Computed values

At the HSE06 hybrid DFT level, strontium disulfide in C2/c, No. 15 shows a unit-cell edge length a of 9.056 Å, a lattice parameter b of 4.561 Å, a c-axis length of 8.492 Å, a density ρ of 3.269 g/cm^3, a mean nearest-neighbour (NN) spacing of 2.410 Å and an interaxial angle β in the conventional cell of 118.5 degrees.
At the MS1 level, the (100) RbMgMnCl$_{6}$ surface in C2, No. 5 (13.0 Å thick layer) shows an ionisation energy of 7.1 eV.
According to rVV10, tantalum arsenide in Cmcm, No. 63 has an electronic density of states near the Fermi level (within about 0.4 eV) of 0.484 states/eV per atom.
According to HSE06 hybrid DFT, a $\mathrm{Pd_{Au}}$ center (8-fold site) in CaAu$_{5}$ in P6/mmm, No. 191 (1 in every 30 substituted) (remark: doubtful: it includes the strain energy of another functional's geometry) has a ΔE$_{sub}$ of -0.6 eV.
At the DFT (PBEsol) level, a neutral $\mathrm{N_{C}}$ center in Ti$_{2}$Nb$_{2}$CN$_{3}$ in P4/mmm, No. 123 (supercell size: 32 atoms, reference: pure elements) shows an energy of formation of -1.5 eV.
At the r2SCAN meta-GGA level, Zn substituting for Mg in MgPtO3 in R3c (1 in 8) (remark: doubtful) shows an imaginary part of the refractive index at 589 nm of 0.415.
In experiments on In0.8Al0.2P (P63mc), the band gap is 1.8 eV (nanostructure, 300 K, broad cathodoluminescence peak assigned to the shell). At the r2SCAN meta-GGA level, the (100) ordered In$_{0.8}$Al$_{0.2}$P surface in I$\bar{4}$m2, No. 119 (8.2 Å thick layer) shows a theoretical E$_{gap}$ of 1.6 eV.
According to DFT-LDA, Ir2RhCo4Ni in P4/mmm has an electronic density of states near the Fermi level (within about 0.4 eV) of 1.697 states/eV per atom, a spin polarization near E$_{F}$ of -9.48 % and a maximum site-projected spin moment of 1.148 μB.
According to DFT (PBEsol), the (100) HfCo$_{2}$Ga$_{5}$ surface in I4/mmm, No. 139 (9.8 Å thick layer) has a work function Φ of 4.5 eV.
At the SevenNet-0 (machine-learned potential) level, a neutral $\mathrm{V_{Rh}}$ center (site 1 of 4) in Rh$_{8}$Pt$_{3}$ in C2/m, No. 12 (in the rhodium-rich limit, using a cell of 33 atoms) shows an energy of formation of 1.2 eV.
At the DFT (PBEsol) level, SrLaPd$_{2}$As$_{2}$ in P$\bar{3}$m1, No. 164 shows an elastic stiffness constant C$_{33}$ of 107.0 GPa, an elastic stiffness constant C$_{44}$ of 33.77 GPa, an isotropic Poisson ratio (VRH) of 0.319, a polycrystalline longitudinal elastic wave velocity v$_{l}$ of 4.241 km/s, a polycrystalline transverse sound velocity of 2.185 km/s and a Debye characteristic temperature from elastic data of 258.4 K.
According to DFT (PBEsol), the (110) MoSi2-type Zr$_{2}$Cu surface (4.5 Å thick layer) has a surface energy of 1.9 J/m^2.
According to r²SCAN+rVV10, Mo3VSeTe7 in P3m1 has a maximum site-projected spin moment of 1.175 μB.
According to DFT (PBEsol), the (001) V$_{3}$CrMn surface in Cmcm, No. 63 (4.0 Å thick layer) has a theoretical E$_{gap}$ of 0.0 eV.
At the DFT (PBEsol) level, the (010) Pt$_{2}$B surface in Pnnm, No. 58 (5.6 Å thick layer) (remark: doubtful) shows an electronic density of states near the Fermi level (within about 0.2 eV) of 0.512 states/eV per atom.
According to DFT (PBEsol), the (100) surface of SrTeF6 in C2/m (8.9 Å film) has an electron affinity of 2.6 eV.
At the HISS level, Au substituting for Si in β-ZrSi in Cmcm (1 in 12) shows an electronic density of states near the Fermi level (within about 0.4 eV) of 0.304 states/eV per atom.
According to HSE06 hybrid DFT, BaCuN in P$\bar{1}$, No. 2 has a theoretical largest eigenvalue gap in the neighborhood of the Fermi level of 0.674 eV and a theoretical energy of the lowest unoccupied state relative to the highest occupied state of 0.674 eV.
At the DFT-LDA level, LiAgSc$_{2}$Se$_{4}$ in I$\bar{4}$, No. 82 (remark: doubtful: it includes the strain energy of another functional's geometry) shows an E$_{form}$ of -1.1 eV per atom.
At the DFT (PBEsol) level, a neutral $\mathrm{H_{i}}$ center in zinc metastannate in R32, No. 155 (supercell size: 40 atoms, reference: pure elements) shows an energy of formation of 0.7 eV.
According to DFT (PBEsol), the (001) YSeO$_{3}$F surface in P2$_{1}$/c, No. 14 (10.6 Å thick layer) has a surface energy of 0.5 J/m^2.
At the RPA@r²SCAN level, ordered NbMnNiAl$_{0.5}$Ga$_{0.5}$ in P$\bar{4}$m2, No. 115 shows a mixing enthalpy with respect to F$\bar{4}$3m NbMnNiAl and F$\bar{4}$3m NbMnNiGa of 13.71 meV/atom.
At the r²SCAN+rVV10 level, a neutral $\mathrm{N_{i}}$ center in Al$_{5}$N$_{4}$P in I$\bar{4}$m2, No. 119 (50-site supercell) shows an electronic density of states near the Fermi level (within about 0.4 eV) of 0.057 states/eV per atom.
At the PET-OMat-S (machine-learned potential) level, Zn3SiGe2C3S3 in P31m shows an E$_{form}$ of 0.0 eV per atom.
At the DFT (PBEsol) level, Pt substituting for Ru in RuSn2 in I4/mcm (1 in 8) shows an electronic density of states near the Fermi level (within about 0.4 eV) of 0.587 states/eV per atom.
According to r2SCAN meta-GGA, the (101) Y$_{2}$ScCu$_{3}$ surface in P4/mmm, No. 123 (9.6 Å thick layer) has a mean nearest-neighbour (NN) spacing of 2.766 Å, a slab thickness d between the centres of the outermost atoms of 8.288 Å and a shortest interatomic distance of 2.669 Å.
At the HSE06 hybrid DFT level, Ta substituting for Ti (next to 1 Al, 12 Fe and 3 Ti) in Ti3Fe8Al in P3m1 (1 in 9) (remark: doubtful: it includes the strain energy of another functional's geometry) shows a ΔE$_{sub}$ of 0.6 eV.
At the DFT (PBEsol) level, the (100) Tb$_{2}$Ni$_{2}$Sn surface in P4/mbm, No. 127 (3.6 Å thick layer) shows a work function Φ of 2.8 eV.
According to DFT (PBEsol), V$_{7}$Ni in Im$\bar{3}$m, No. 229 has an electronic density of states near the Fermi level (within about 0.4 eV) of 1.330 states/eV per atom.
At the r²SCAN+rVV10 level, a $\mathrm{P_{B}}$ center in CrB-type nickel monoboride (1 in every 12 substituted) shows a ΔE$_{sub}$ of 1.6 eV.
At the HSE06 hybrid DFT level, ordered Zr$_{0.25}$Ti$_{0.75}$V$_{2}$ in P3m1, No. 156 (remark: doubtful: it relaxed to a cell whose proportions differ from the given one's by over 8%) shows an electronic density of states near the Fermi level (within about 0.4 eV) of 0.975 states/eV per atom.
At the PET-MAD-S 1.6 (machine-learned potential) level, MgHg$_{2}$Se$_{2}$S in P1, No. 1 shows an E$_{form}$ of -0.7 eV per atom.